First-principles data

## tetragonal CO2 (space group P42/mnm), at 0.5 gigapascals
revTPSS results
calculated smallest valence-to-conduction band gap at the same k-point: 7.447 eV

## CuPt-ordered GaP0.5As0.5, at 1.5 gigapascals
DFT-r2SCAN results
calculated smallest valence-to-conduction band gap at the same k-point: 1.541 eV
measured: GaP0.5As0.5 (alloy, F-43m): smallest direct gap 2.04 eV (polycrystal, 1e+17 carriers per cm³, 300 K, electroreflectance)

## monoclinic Cs4MgCdGe2 (space group C2/m), fixed Cs4MgCdPb2 cell
PBEsol0 results
calculated smallest valence-to-conduction band gap at the same k-point: 0.871 eV

## orthorhombic Mg2Hg2S3Se (space group Cmm2)
B1WC results
calculated smallest valence-to-conduction band gap at the same k-point: 1.855 eV

## tetragonal CsRbBrI (space group P4/mmm), uniaxial [100] strain of -2%
B3PW91 results
calculated smallest valence-to-conduction band gap at the same k-point: 5.419 eV

## Fr4K2ICl5 (space group P-3m1), at 4 GPa
HSEsol results
calculated smallest valence-to-conduction band gap at the same k-point: 4.327 eV

## triclinic CH3N3O2S (space group P-1), uniaxial [001] strain of +1%
HSE06+D3 results
calculated smallest valence-to-conduction band gap at the same k-point: 5.875 eV
direction-averaged hole mass m_h (harmonic mean): 4.559 m_e
elastic strain energy: 0.033 meV per atom
σ (uniaxial, tension positive): 0.043 GPa

## tetragonal Ag3PS4 (space group I-42m)
HSE12s results
calculated smallest valence-to-conduction band gap at the same k-point: 2.689 eV
measured: Ag3PS4 (Pmn21): band gap 2.43 eV (powder, diffuse reflectance)

## C14H16Cl2N2O6 (space group P-1), +1.2% biaxial strain in the (100) plane
r2SCAN+D4 results
calculated smallest valence-to-conduction band gap at the same k-point: 1.635 eV

## rhombohedral LaTlSeTe (space group R3m)
DSH results
calculated smallest valence-to-conduction band gap at the same k-point: 2.738 eV

## rhombohedral ordered Mg0.5Zn0.5Se (space group R3m)
evGW@r2SCAN results
calculated smallest valence-to-conduction band gap at the same k-point: 3.489 eV

## Li2Ge2Se3 (space group C2/m)
DFT-HSE06 results
calculated smallest valence-to-conduction band gap at the same k-point: 1.550 eV
median optical transition energy: 3.751 eV

## Al5GaPBi2Sb3 (space group Cm)
DFT-HSE06 results
calculated smallest valence-to-conduction band gap at the same k-point: 0.767 eV

## trigonal GaAl3SbAs3 (space group P3m1), -1.2% isotropic strain within the (0001) plane
SCAN0 results
calculated smallest valence-to-conduction band gap at the same k-point: 1.578 eV

## InAlO3 (space group R3c)
QSGW results
calculated smallest valence-to-conduction band gap at the same k-point: 5.462 eV

## rhombohedral SnGeSeTe (space group R3m), +2% isotropic strain within the (10-10) plane
DFT-HSE06 results
calculated smallest valence-to-conduction band gap at the same k-point: 0.742 eV
elastic strain energy: 3.672 meV per atom
mean biaxial stress (tension positive): 1.107 GPa

## rhombohedral Pb2CdSn2S5 (space group R-3m)
DFT-r2SCAN results
calculated smallest valence-to-conduction band gap at the same k-point: 0.491 eV

## triclinic C16H4Cl4N4 (space group P-1), at 0.5 gigapascals
HSE06+D3 results
calculated smallest valence-to-conduction band gap at the same k-point: 2.356 eV

## monoclinic Pb3ZnSe3Te (space group Pm)
DFT-HSE06 results
calculated smallest valence-to-conduction band gap at the same k-point: 1.801 eV

## wurtzite ZnSe (space group P63mc), +3% uniaxial strain along [11-20]
DFT-HSE06 results
calculated smallest valence-to-conduction band gap at the same k-point: 2.264 eV
direction-averaged hole mass m_h (harmonic mean): 0.369 m_e
elastic strain energy: 4.790 meV per atom
σ (uniaxial, tension positive): 2.184 GPa
measured: unstrained ZnSe (wurtzite, P63mc): band gap 2.8 eV; unstrained ZnSe (zincblende, F-43m): hole mass 0.6 m_e

## ZnAl2O4 spinel (space group Fd-3m), +1.2% isotropic strain within the (111) plane
DFT-HSE06 results
calculated smallest valence-to-conduction band gap at the same k-point: 5.688 eV
direction-averaged hole mass m_h (harmonic mean): 0.937 m_e
elastic strain energy: 3.848 meV per atom
mean biaxial stress (tension positive): 5.451 GPa

## hexagonal HfS2 (space group P-6m2)
GW (G0W0 from r2SCAN) results
calculated smallest valence-to-conduction band gap at the same k-point: 2.013 eV
median optical transition energy: 6.643 eV

## trigonal MgZn5Se2Te4 (space group P3m1), uniaxial [1-100] strain of +2.25%, laterally clamped
DFT-HSE06 results
calculated smallest valence-to-conduction band gap at the same k-point: 1.587 eV
elastic strain energy: 3.083 meV per atom
σ (uniaxial, tension positive): 1.696 GPa

## orthorhombic In4PAsSb2 (space group Aem2), at 1 gigapascals
DFT-r2SCAN results
remark: doubtful: the gap is so narrow that the bands may be crossed or inverted
calculated smallest valence-to-conduction band gap at the same k-point: 0.140 eV